Cs4Ta2Ni3Zn2As7 [P1] | r2SCAN+rVV10 | formation energy -0.49 eV per atom
Ga4Se3S [P3m1] | HSE06 | formation energy -0.70 eV per atom
Y3Bi13O24 (yttrium bismuth oxide) [R3] | r2SCAN | formation energy -1.76 eV per atom
SrTaO2N [P212121] | HSE06+D3 | formation energy -2.58 eV per atom
Cu2BeSiO4 [I-42m] | r2SCAN+rVV10 | formation energy -1.92 eV per atom
RbY7Te20 (rubidium yttrium telluride) [C2/c] | r2SCAN+rVV10 | formation energy -1.14 eV per atom
NpS2 (neptunium sulfide) [P-3m1] | r2SCAN+rVV10 | formation energy -1.73 eV per atom
Co7AlO12 (cobalt aluminum oxide) [R-3] | r2SCAN | formation energy -1.56 eV per atom
Na2Ca(O2)2 [I-42d] | r2SCAN | formation energy -1.62 eV per atom
La2Y68Hf3Mo11O144 [P-1] | r2SCAN | formation energy -3.58 eV per atom
LiMgRhSi (lithium magnesium rhodium silicide) [F-43m] | r2SCAN | formation energy -0.53 eV per atom
orthorhombic LaScO3 | HSE06 | formation energy -3.68 eV per atom
AlSbO4 [P2/c] | r2SCAN+rVV10 | formation energy -2.38 eV per atom
CeTiO4 (cerium titanium oxide) [I41/a] | r2SCAN+U | formation energy -3.51 eV per atom
Ag4TiSnS6 (silver titanium tin sulfide) [P3] | r2SCAN | formation energy -0.54 eV per atom
Sr3Ag9S8 (strontium silver sulfide) [R3m] | r2SCAN | formation energy -0.79 eV per atom
PdSn7Si16O48 [P2] | r2SCAN | formation energy -2.51 eV per atom
Ca7Ag24ZnF48 [Cmm2] | r2SCAN | formation energy -2.02 eV per atom
delafossite CuInO2 | r2SCAN+rVV10 | formation energy -1.36 eV per atom
Na5Al32Ge4 (sodium aluminum germanide) [P-4m2] | r2SCAN+rVV10 | formation energy -0.04 eV per atom
Ta2NiCuAl2 [C2/m] | r2SCAN | formation energy -0.39 eV per atom
LaYAl2O6 (lanthanum yttrium aluminum oxide) [Pbcm] | r2SCAN | formation energy -3.60 eV per atom
Pt3RhSe4I2F2 [P1] | rev-vdW-DF2 | formation energy -0.53 eV per atom
Zn3Se2S [Cc] | r2SCAN+rVV10 | formation energy -0.87 eV per atom
LiHTeO4 [Pc] | r2SCAN+rVV10 | formation energy -1.38 eV per atom
PmI3 (promethium iodide) [P63/mmc] | r2SCAN+D4 | formation energy -1.58 eV per atom
intermetallic RhCu9Al8 [P-3m1] | r2SCAN | formation energy -0.32 eV per atom
intermetallic Nb5Ga3Al18 [Cmmm] | r2SCAN | formation energy -0.33 eV per atom
ZrTe2 (zirconium telluride) [P-3c1] | r2SCAN+D4 | formation energy -1.04 eV per atom [experiment: ZrTe2 (P-3m1): formation enthalpy = -294.1 kJ/mol (powder, 298.15 K, fluorine combustion calorimetry)]
K3NaC24 (potassium sodium carbide) [Pmm2] | r2SCAN | formation energy -0.03 eV per atom
intermetallic ScTi3Ni12 [Im-3m] | r2SCAN | formation energy -0.44 eV per atom
CaPbS2 (calcium lead sulfide) [Fd-3m] | r2SCAN+rVV10 | formation energy -1.55 eV per atom